CaClCsI₃Rb (Imm2, orthorhombic) was studied in r2SCAN, where its conduction-band effective mass equals 0.36 m0.
Measurements on unstrained NiTiO3 (R-3) find an ordered moment of 2.25 μB (powder, for Ni, neutron diffraction). Within r²SCAN0, ilmenite NiTiO3 (R-3) (+4.5% uniaxial strain along [1-100], other dimensions held) (remark: not the ground state) is found to have a maximum local spin moment of 1.778 μ_B.
Within MACE-MPA-0 (machine-learned potential), ilmenite-type MgSnO3 (R-3) is found to have a cell volume per atom of 11.7 Å3/atom.
BaK₂O₄Pt (I4̄m2, tetragonal) was studied in HSE06, where its elastic modulus C44 equals 12.22 GPa, its isotropic Poisson ratio (VRH) equals 0.306, its longitudinal wave speed c_L in a polycrystal equals 4.070 km/s, its transverse sound velocity v_t of the polycrystalline aggregate equals 2.150 km/s and its elastic-constant Debye temperature T_D equals 275.7 K.
Within AM05, COZr₂ (R3̄m, rhombohedral) is found to have a calculated bandgap of 0.00 eV.
MoV (Fd3̄m, cubic) was studied in r²SCAN-L, where its electronic density of states near the Fermi level (within about 0.2 eV) equals 0.900 states/eV per atom and its mean Fermi speed equals 5.014 10⁵ m/s.
Within TASK, Pb₂S₃Zn (Immm, orthorhombic) (remark: doubtful) is found to have a direction-averaged hole mass m_h (harmonic mean) of 0.315 m0.
Within PBEsol+DMFT, HfP₂Rh₂Zr (R3m, rhombohedral) is found to have a calculated bandgap of 1.28 eV.
AgBr₄Li₃ (I4̄2m, tetragonal) was studied in SevenNet-0 (machine-learned potential), where its formation enthalpy equals -1.36 eV atom⁻¹.
Be₂S₅Te₂Zn₅ (R3m, rhombohedral) was studied in HSE06, where its calculated bandgap equals 1.25 eV.
Ca₂GeMg₂Si (Pmc2₁, orthorhombic) (in the Sr₂Mg₂SiGe lattice) was studied in r2SCAN, where its calculated direct gap E_g,dir equals 0.299 eV.
AsI₆Li₂Tl (R3̄, rhombohedral) ([0001] axis strained uniaxially by +2%) was studied in PBEsol, where its cell volume per atom equals 36.3 Å3/atom.